r2SCAN run on orthorhombic ordered GaP0.8Sb0.2 (Imm2), (100)-plane biaxial strain: +1%, cell clamped out of plane (remark: without LO-TO splitting) finished: highest phonon wavenumber at q = 0 (without LO–TO splitting) = 370 cm-1
r2SCAN run on PbOsF6 (R-3) (remark: doubtful: the run may have ended in a false, metastable or unconverged electronic or spin state; without LO-TO splitting) finished: highest phonon wavenumber at q = 0 (without LO–TO splitting) = 617 cm-1
SevenNet-0 (machine-learned potential) run on Sc2PbHfO6 (R3), on the lattice of Sc2PbTiO6 (remark: without LO-TO splitting) finished: highest phonon wavenumber at q = 0 (without LO–TO splitting) = 661 cm-1
PET-OMat-S (machine-learned potential) run on trigonal ZrNi2As2 (P-3m1) (remark: without LO-TO splitting) finished: highest phonon wavenumber at q = 0 (without LO–TO splitting) = 265 cm-1
PBEsol run on Ga4PSb3 (Cm), -2.4% biaxial strain in the (001) plane, other dimensions held (remark: without LO-TO splitting) finished: highest phonon wavenumber at q = 0 (without LO–TO splitting) = 340 cm-1
PET-MAD-S 1.6 (machine-learned potential) run on LiYRhSb (F-43m) (remark: without LO-TO splitting) finished: highest phonon wavenumber at q = 0 (without LO–TO splitting) = 311 cm-1
LDA run on AgAlO2 (I-42d) (remark: without LO-TO splitting) finished: highest phonon wavenumber at q = 0 (without LO–TO splitting) = 829 cm-1 [experiment: AgAlO2 (3-layer polytype, R-3m): highest zone-centre phonon = 711 cm⁻¹ (powder, Raman)]
PBEsol run on trigonal ordered BeHg0.5Zn1.5O3 (P3m1) (remark: without LO-TO splitting) finished: highest phonon wavenumber at q = 0 (without LO–TO splitting) = 973 cm-1